HSE run on ordered MoSe0.5S1.5, nanosheet finished: calculated band gap = 2.18 eV
rev-vdW-DF2 run on TiSn3S7Se [Pm, No. 6], nanosheet, 2 layers (remark: doubtful: the gap is so narrow that the bands may be crossed or inverted) finished: calculated band gap = 0.06 eV
DFT-LDA run on BaPdCuGa2 [P4/nmm, No. 129] finished: calculated band gap = 0.00 eV
HSE03 run on K4Pd2H6BrCl [Imm2] finished: calculated band gap = 3.34 eV
HSE run on NbCrN [P4/nmm, No. 129], (110) surface, 6.4 Å film finished: calculated band gap = 0.00 eV
HSE06+D3 run on TiSn3S2Se6 [Cm, No. 8], nanosheet, 2 layers finished: calculated band gap = 0.79 eV
HSE run on CaRh2Si2 [I4/mmm], (100) surface, 8.1 Å film finished: calculated band gap = 0.00 eV
HSE run on CaPbTe2 [P4/mmm] finished: calculated band gap = 1.40 eV
r²SCAN run on Ti6Bi2N, (0001)-cut slab, about 14 Å thick (on the ordered crystal's own axes) finished: calculated band gap = 0.00 eV
HSE run on ordered YGa0.2Al0.8 [P4/mmm, No. 123], (110) surface, 10.1 Å film finished: calculated band gap = 0.00 eV
GGA-PBEsol run on BaAuZnGa2 [I-4m2, No. 119], (100) surface, 6.9 Å film finished: calculated band gap = 0.00 eV
r²SCAN run on D4 AgSbTe2, (110) surface, 9.0 Å film finished: calculated band gap = 0.00 eV [lab value: bulk AgSbTe2 (alloy, Fm-3m): band gap = 0.38 eV (infrared diffuse reflectance edge)]
HSE run on CdZn2S3 [Cc], (010) surface, 11.7 Å film finished: calculated band gap = 3.10 eV
HSE run on Ti2CoNiSi2 [Pmc21], (010) surface, 13.8 Å film finished: calculated band gap = 0.00 eV
HSE run on rhombohedral BaBiO3 [R-3, No. 148], (10-10) surface, 5.3 Å film finished: calculated band gap = 0.00 eV
r2SCAN+D3(BJ) run on Cd3Hg2S4Te [Imm2, No. 44] finished: calculated band gap = 0.30 eV
vdW-DF2 run on SrCrF6 [R-3m, No. 166] finished: calculated band gap = 0.00 eV
r²SCAN run on CdSiSb2, (110)-cut slab, about 9 Å thick (on the ordered crystal's own axes), with Bi for the outermost Sb finished: calculated band gap = 0.27 eV
HISS run on NaSr3Sb2H [Immm, No. 71], (100) surface, 9.4 Å film finished: calculated band gap = 0.54 eV
DFT-LDA run on Ba2N [R-3m, No. 166], (10-11) surface, 13.4 Å film finished: calculated band gap = 0.00 eV [lab value: bulk Ba2N (R-3m): band gap = 0 eV (metallic, no gap)]
HSE run on Sc5Ru4In [P4/mmm, No. 123], (110) surface, 6.8 Å film finished: calculated band gap = 0.00 eV
r2SCAN+D3(BJ)-ATM run on Ga2NP [Pmc2_1, No. 26], (110) surface, 6.1 Å film finished: calculated band gap = 2.19 eV
r2SCAN+SOC run on ordered Ta0.5Nb0.5W [Fm-3m, No. 225], (110) surface, 6.8 Å film finished: calculated band gap = 0.00 eV
optPBE-vdW run on WC-type RuB, (11-20) surface, 7.1 Å film finished: calculated band gap = 0.00 eV